DFT results

| crystal | space group | system | theory | remark | result | experiment |
|---|---|---|---|---|---|---|
| In4PbGe3Te4 | Pm | - | HSE06+D3(BJ) | - | calculated bandgap 0.17 eV | - |
| MgPbSe2 | Pmc21 | - | PBEsol | doubtful | direction-averaged hole mass mh (harmonic mean) 1.366 m_e | - |
| Mn2LaBaS5 | P4/mmm | - | OFR2 | doubtful: it includes the strain energy of another functional's geometry | E_form -1.57 eV atom⁻¹ | - |
| CdRbSbCl6 | P312 | (0001) in-plane biaxial strain of +2.4% | HSE06 | - | calculated direct band gap 4.325 eV; E(ε) − E(0) 3.574 meV/atom; mean in-plane stress σ∥ (positive = tensile) 0.764 GPa | - |
| Zn2Ag3CuSr4 | Cm | - | r2SCAN | - | a 7.644 Å; b lattice parameter 9.652 Å; unit-cell parameter c 7.623 Å; density ρ 5.406 g/cm³; mean nearest-neighbour (NN) spacing 2.841 Å; conventional-cell β 108.5 ° | - |
| Cd2Na2RbCsO4 | C2 | - | PBEsol | - | direction-averaged hole mass mh (harmonic mean) 1.261 m_e | - |
| CaZnSi | P-6m2 | - | r2SCAN | - | N(E) within ~0.2 eV of EF 0.359 states/eV per atom; mean Fermi speed 5.137 10⁵ m/s; isotropic shear modulus μ (Hill approximation) 42.78 GPa; VRH Young's modulus 103.7 GPa; elastic stiffness constant C11 153.8 GPa; elastic stiffness constant C12 38.77 GPa | - |
| Y3CoTe | P21/m | - | vdW-DF-C09 | - | N(E) within ~0.2 eV of EF 0.751 states/eV per atom | - |
| IrCoRhV | Pmmm | - | r2SCAN | - | longest Co bond length in the first coordination shell 2.654 Å | - |
| SrNaSb | P63/mmc | -0.5% uniaxial strain parallel to [1-100] | HSE06 | - | ⟨ε⊥⟩ 0.222 % | - |
| C16H14IN3O2 | P1 | - | vdW-DF-cx | doubtful | direction-averaged hole mass mh (harmonic mean) 5.804 m_e | - |
| ZrBaN2 | I-42d | - | r2SCAN | - | CBM effective mass 0.88 m_e | - |
| Ti2HfN2 | Immm | - | vdW-DF3-opt1 | - | N(E) within ~0.2 eV of EF 0.398 states/eV per atom | - |
| MgK2Br2Cl2 | I4/mmm | - | r2SCAN | - | average volume per atom 28.9 A^3/atom | - |
| SeO2 | Pmc21 | -1.5% biaxial strain in the (100) plane | rev-vdW-DF2 | doubtful: it relaxed to a cell whose proportions differ from the given one's by over 8% | average volume per atom 13.8 A^3/atom | unstrained SeO2 (P42/mbc): volume 14.58 Å³/atom (139 K, diffraction) |
| Al6Cu3Pt | P3m1 | (0001) in-plane biaxial strain of -1.2% | r2SCAN | - | perpendicular strain ε⊥ along the (0001) normal 0.561 % | - |
| ScGaO3 | R3m | - | rev-vdW-DF2 | - | average volume per atom 11.8 A^3/atom | - |
| AuBaSeF | P4/nmm | fixed BaAgSeF cell | HSE06 | - | calculated direct band gap 1.409 eV; direction-averaged hole mass mh (harmonic mean) 0.603 m_e | - |
| Mn2Ga2Si | P-3m1 | - | PBEsol | - | local orbital moment on the most magnetic species 0.025 μB; VRH Poisson's ratio 0.296; polycrystalline longitudinal sound velocity 5.731 km s⁻¹; aggregate shear-wave velocity VS 3.084 km s⁻¹; Debye temperature ΘD from the average sound velocity 427.5 K | - |
| CuLa4O7 | C2/m | +1.6% uniaxial strain parallel to [100] | r2SCAN | - | average volume per atom 15.2 A^3/atom | - |
| SnCdZn2O4 | Imm2 | - | GW (G₀W₀@r²SCAN) | - | calculated bandgap 1.49 eV | - |
| InZr4Hf | Cmmm | - | LDA | - | N(E) within ~0.2 eV of EF 1.168 states/eV per atom | - |
| GaNiMo6 | Pm-3 | - | BEEF-vdW | - | N(E) within ~0.2 eV of EF 0.761 states/eV per atom | - |
| Cs2H2Te | C2/c | (010) in-plane biaxial strain of +2%, no out-of-plane cell relaxation | r2SCAN | - | CBM effective mass 0.59 m_e | - |
| NaSeO4 | P-1 | - | RS-DDH | - | calculated direct band gap 7.061 eV | - |
| Nb10Ta | C2/m | - | BEEF-vdW | - | N(E) within ~0.4 eV of EF 1.436 states/eV per atom | - |
| CdMg2CaSe4 | Fmmm | - | HSE06 | - | density ρ 4.725 g/cm³; mean nearest-neighbour (NN) spacing 2.787 Å; a 5.686 Å; unit-cell parameter c 11.24 Å; ⟨dNN⟩ (Cd site, 6-fold coordination) 2.808 Å | - |
| Hf3ScC2Te2 | P3m1 | - | WC | doubtful: it includes the strain energy of another functional's geometry | E_form -0.93 eV atom⁻¹ | - |
| Ir3Si4 | R-3m | - | MACE-MPA-0 (machine-learned potential) | without LO-TO splitting | highest-frequency Γ mode without LO–TO splitting 378 cm-1 | - |
| 1T-NbS2 | P-3m1 | - | LDA | - | average volume per atom 17.9 A^3/atom | - |
| Al7Ru2Pt5 | Cmmm | - | r2SCAN | - | density ρ 11.63 g/cm³; mean nearest-neighbour (NN) spacing 2.615 Å; a 4.103 Å; b lattice parameter 28.77 Å; unit-cell parameter c 3.304 Å; ⟨dNN⟩ (Ru site, 12-fold coordination) 2.716 Å | - |
| GaAlN2 | P-3m1 | - | SevenNet-l3i5 (machine-learned potential) | - | average volume per atom 9.1 A^3/atom | - |